DFT results

At the DFT-HSE06 level, WO<sub>3</sub> (P4/nmm) (-3.6% biaxial strain in the (100) plane) (remark: doubtful: the cell's symmetry or starting geometry may have kept it from a lower structure) shows a mass density of 7.152 g/cm^3, a mean nearest-neighbour (NN) spacing of 1.886 angstrom, a minimum first-shell distance around W of 1.876 angstrom, a distance from tungsten to the furthest atom in its first coordination sphere of 1.918 angstrom and a strain component in the direction normal to (100) of 4.410 %. Experimentally, unstrained WO3 (P21/c) has a density of 7.16 g/cm³ (crystalline, approximate).
At the PBEsol+D3(BJ)-ATM level, NaTaF<sub>6</sub> (Fm-3m) shows a heat of formation of -3.19 eV per atom.
According to DFT-PBEsol, β-TaNO (P21/c) has a V/N of 10.6 Å3/atom. Experimentally, it has a volume of 10.66 Å³/atom (diffraction).
According to DFT-r2SCAN, TiAuAl (I4mm) has a mass density of 9.309 g/cm^3, a mean nearest-neighbour (NN) spacing of 2.747 angstrom, a unit cell dimension a of 2.941 angstrom, a unit cell dimension c of 11.21 angstrom and a mean bond length between the Ti site and its 12 nearest neighbours of 2.865 angstrom.
According to rVV10, Zr<sub>2</sub>SnS<sub>5</sub>Se (P3m1) has a hole effective mass (harmonic mean over directions) of 0.326 m0, a modulus of rigidity (Hill average) of 22.60 GPa, a modulus of elasticity (Hill average) of 56.51 GPa, an elastic modulus C<sub>11</sub> of 121.7 GPa and an elastic modulus C<sub>12</sub> of 29.49 GPa.
At the rVV10 level, ZrSn2SSe5 (P3m1) shows a min. optical phonon freq. at Γ (imag. as negative) of 19.06 cm^-1.
At the DFT-r2SCAN level, CuAl2-type Ta<sub>2</sub>Ni (+1.5% biaxial strain in the (001) plane) (remark: without LO-TO splitting) shows an ω<sub>max</sub>(Γ) of 353 cm^-1.
At the AM05 level, Y<sub>2</sub>AgAuTe (Amm2) (remark: doubtful: it includes the strain energy of another functional's geometry) shows an E<sub>mix</sub> (ref. Y<sub>2</sub>Ag<sub>2</sub>Te and Y<sub>2</sub>Au<sub>2</sub>Te, both P-6m2) of -3.993 meV atom⁻¹.
At the rigid-ion Morse (force field) level, BaSr2TiSn2O9 (P3m1) shows a min. optical phonon freq. at Γ (imag. as negative) of 104.7 cm^-1.
According to DFT-r2SCAN, Sn<sub>3</sub>Si<sub>2</sub>Ge (Imm2) (-1% biaxial strain in the (001) plane) has a calculated minimum direct band gap of 0.630 eV.
According to DFT-HSE06, Cd<sub>2</sub>Hg<sub>3</sub>S<sub>5</sub> (R3m) has a calculated bandgap of 0.94 eV.
At the SevenNet-l3i5 (machine-learned potential) level, Ti<sub>3</sub>Ir<sub>2</sub>PdAl<sub>3</sub> (P-62m) shows a min. optical phonon freq. at Γ (imag. as negative) of 67.76 cm^-1.